PBE+D3 predicts that ordered Ga₀.₅Al₀.₅N in P3m1, #156 has a computed minimum direct band gap of 2.684 eV.
HSEsol gives InB2N3 in P3m1 (-2.4% uniaxial strain along [0001]) a computed minimum direct band gap of 1.282 eV.
GLLB-SC gives B-V₂O₅ in C2/c, #15 a computed minimum direct band gap of 2.663 eV. Measurements on V2O5 (Pmmn) find a smallest direct gap of 2.3 eV (powder, diffuse reflectance).
PBE0@PBE gives a 2D sheet of ordered Ge₀.₅Sn₀.₅Se₂ (under an in-plane biaxial strain of +1.6%) a computed minimum direct band gap of 1.664 eV.
PBE0@PBE predicts that α-B in R-3m (+3.6% shear strain between [1-100] and [0001]) has a computed minimum direct band gap of 2.934 eV. Experiment gives B (amorphous) a smallest direct gap of 1.38 eV (film, from spectral dependence of imaginary permittivity, optical constants).
DFT (LDA) predicts that Ga3AlN4 in P3m1 (+0.5% biaxial strain in the (0001) plane) has a computed minimum direct band gap of 2.496 eV. Measurements on Ga3AlN4 (alloy, P63mc) find a band gap of 3.95 eV (film, 106 nm, 300 K, spectroscopic ellipsometry).
hybrid DFT (HSE06) predicts that hexagonal-diamond Ge in P63/mmc (at 4.5 GPa) has a computed minimum direct band gap of 0.490 eV.
HSE06@PBE gives GeHf₂N₄ in R3m, #160 a computed minimum direct band gap of 1.669 eV.